formula & symmetry & case & functional & remark & result & experiment \\
\hline
1T-PtS2 & P-3m1 & - & rVV10 & - & V/N 19.1 Å³/atom & volume = 18.26 Å³/atom (diffraction) \\
BTe & Fmm2 & +3.38% shear strain between [010] and [100] & DFT (LDA) & doubtful & m$_{e}$* 0.36 mₑ & - \\
γ-uranium & - & - & DFT (r2SCAN) & doubtful: the cell is unstable against strain in DFT & elastic stiffness coefficient c$_{11}$ 121.6 GPa; elastic stiffness coefficient c$_{12}$ 157.1 GPa; elastic stiffness coefficient c$_{44}$ 43.73 GPa & - \\
MnFe$_{3}$Ni$_{12}$ & P4/mmm & - & DFT-PBEsol & - & V/N 10.7 Å³/atom & - \\